Compound, Symmetry, System, Functional, Result, experiment
TaC, F-43m, -, RPBE, mean atomic volume 14 Å³ per atom, TaC (Fm-3m): volume = 11.04 Å³/atom (diffraction)
PrOCl, P4/nmm, "(001) biaxial strain, ε = +3%", SevenNet-0 (machine-learned potential), mean atomic volume 20 Å³ per atom, unstrained PrOCl (P4/nmm): volume = 18.63 Å³/atom (diffraction)
NbSnS2Se2, Cm, -, PBE+D3(BJ), average nearest-neighbor distance at the 6-coordinate Sn site 2.814 Å, -
Zn2SeTe, R3m, -, SCAN, calculated Eg 1.0 eV, "ZnSe0.5Te0.5 (alloy, F-43m): band gap = 2.3 eV"